DFT results

We ran DFT (PBEsol) on bcc rubidium and found that its average volume per atom is 86.2 Å³ per atom. In the lab, it shows a volume of 88.37 Å³/atom (77 K, diffraction).
When CuAu-ordered In0.5Ga0.5P (-1.5% biaxial strain in the (001) plane) is calculated with LAK, the average volume per atom is 23.3 Å³ per atom.
We ran DFT (r2SCAN) on rocksalt hafnium carbide and found that its average volume per atom is 12.5 Å³ per atom.
When Ga2AlAs3 (space group P3m1) is calculated with PET-OMAD-S (machine-learned potential), the average volume per atom is 22.8 Å³ per atom.
When fcc copper (at 12 GPa) is calculated with DFT (r2SCAN), the average volume per atom is 10.7 Å³ per atom. When Cu (Fm-3m) at ambient pressure is measured, the volume is 11.81 Å³/atom (diffraction).
We ran rev-vdW-DF2 on NiAs-type palladium monotelluride (at 1 GPa) and found that its average volume per atom is 22.1 Å³ per atom. Experiment gives PdTe (P63/mmc) at ambient pressure a volume of 21.17 Å³/atom (diffraction).
When alpha-Ti (space group P63/mmc) (-1.6% biaxial strain in the (0001) plane) is calculated with GFN1-xTB (tight binding), the average volume per atom is 17.9 Å³ per atom. Experimentally, unstrained Ti (P63/mmc) has a volume of 17.64 Å³/atom (diffraction).
We ran PET-OMAD-S (machine-learned potential) on Ni2RuGa3 (space group P-3m1) and found that its average volume per atom is 12.4 Å³ per atom.